First-principles data

## AgLiCl₂ (space group R-3m), -0.5% uniaxial strain along [0001]
PBEsol results
calculated lowest direct bandgap: 2.877 eV

## Hg₂ZnTe₃ (space group C2), +2% biaxial strain in the (001) plane, other dimensions held
PBE0@PBE results
calculated lowest direct bandgap: 1.981 eV

## beta-NaFeO2-type MgSiN₂, +1.2% uniaxial strain along [010]
PBE+D3(BJ) results
calculated lowest direct bandgap: 4.604 eV
experiment: MgSiN2 (Pna21): smallest direct gap 6.35 eV (film, optical transmittance)

## GaSBr, atomically thin sheet, -0.5% biaxial strain in its plane
PBE0@PBE results
calculated lowest direct bandgap: 3.171 eV

## cubic Sr₂CaWO₆, at 8 GPa
PBE results
calculated lowest direct bandgap: 2.946 eV
experiment: Sr2CaWO6 (double perovskite, P21/c) at ambient pressure: band gap 3.51 eV (powder, optical gap quoted from earlier work)

## double perovskite Ba₂YNbO₆, -0.5% biaxial strain in the (111) plane
HSE06@PBE results
calculated lowest direct bandgap: 4.815 eV
experiment: unstrained Ba2YNbO6 (Fm-3m): band gap 3.8 eV (powder, diffuse reflectance)

## InGa3Te4 (space group P3m1), +1% uniaxial strain along [1-100]
HSE06@PBE results
calculated lowest direct bandgap: 0.704 eV

## beta-tridymite SiO₂
PBE0@PBE results
calculated lowest direct bandgap: 7.841 eV
experiment: SiO2 (P42/mnm): optical gap 8.75 eV (single crystal, 290 K, optical absorption threshold)

## HfSn₃O₈ (space group Fmm2), at 3 GPa
SCAN results
calculated lowest direct bandgap: 3.315 eV

## zinc blende AlP, +0.8% biaxial strain in the (111) plane
GW (G0W0 from PBE) results
calculated lowest direct bandgap: 3.772 eV
experiment: unstrained AlP (zincblende, F-43m): smallest direct gap 3.63 eV (at zone centre, extrapolated to 0 K)

## BaTiSi3O9 (space group P-6c2), -0.5% biaxial strain in the (10-10) plane
r2SCANh results
calculated lowest direct bandgap: 4.716 eV

## Li₇TaO₆ (space group R3), on the lattice of Li7BiO6
HSE06@PBE results
calculated lowest direct bandgap: 6.491 eV

## ordered InSe₀.₂₅S₀.₇₅ (space group Pm)
GW (G0W0 from PBE) results
calculated lowest direct bandgap: 2.039 eV

## BiAs₃Se₂Te₄, atomically thin sheet
HSE06 results
calculated lowest direct bandgap: 1.402 eV

## Pb₃Ti₂SnO₉ (space group Pm), +2% biaxial strain in the (001) plane
r2SCAN results
calculated lowest direct bandgap: 2.514 eV

## half-Heusler TiCoSb, -1.2% uniaxial strain along [110]
LDA results
calculated lowest direct bandgap: 1.808 eV

## Sc₂YAlN₄ (space group Cm)
HSE06 results
calculated lowest direct bandgap: 2.424 eV

## BaCdSbF (space group P4/nmm)
HSE06@PBE results
calculated lowest direct bandgap: 0.840 eV

## orthorhombic perovskite KNbO₃
HSE06@PBE results
calculated lowest direct bandgap: 4.628 eV

## ordered In₀.₅Ga₀.₅P (space group P3m1), -1.5% biaxial strain in the (0001) plane
GW (G0W0 from PBE) results
calculated lowest direct bandgap: 1.569 eV
experiment: unstrained In0.5Ga0.5P (alloy, F-43m): band gap 1.9 eV (298 K, direct, random alloy (disordered Ga/In))

## Cd₃Mg₃SSe₅ (space group P3m1)
HSEsol results
calculated lowest direct bandgap: 1.925 eV

## SnWO₅ (space group Pm), at 12 GPa
AM05 results
calculated lowest direct bandgap: 0.659 eV

## In2GaAlO6 (space group Cm), -1.2% biaxial strain in the (100) plane
HSE06@PBE results
calculated lowest direct bandgap: 3.510 eV

## Mg2SO (space group P4/mmm), -0.5% biaxial strain in the (001) plane
HSE06@PBE results
calculated lowest direct bandgap: 4.653 eV

## InGa2AlAs4 (space group Pm)
r2SCAN results
calculated lowest direct bandgap: 0.417 eV

## GeSi₂C₃ (space group P3m1), on the lattice of PbSi2C3
GW (G0W0 from PBE) results
calculated lowest direct bandgap: 3.695 eV

## In₂SbCl (space group Pmn2₁)
TPSS results
calculated lowest direct bandgap: 0.567 eV

## PbZnS2 (space group R-3m), -3% biaxial strain in the (0001) plane
rev-vdW-DF2 results
calculated lowest direct bandgap: 0.603 eV

## B₂AlP₂As (space group P3m1)
HSE06@PBE results
calculated lowest direct bandgap: 2.364 eV

## SnGe2SiO8 (space group P2/m), +1% biaxial strain in the (001) plane, other dimensions held
HSE06@PBE results
calculated lowest direct bandgap: 3.314 eV

## YScAlN₃ (space group P3m1), +1.5% biaxial strain in the (0001) plane, other dimensions held
r2SCAN0 results
calculated lowest direct bandgap: 3.723 eV

## ordered Zr₀.₅Ti₀.₅O₂ (space group P-4m2)
r2SCAN results
calculated lowest direct bandgap: 2.822 eV
experiment: Zr0.5Ti0.5O2 (alloy, Pbcn): band gap 3.65 eV (diffuse reflectance at room temperature)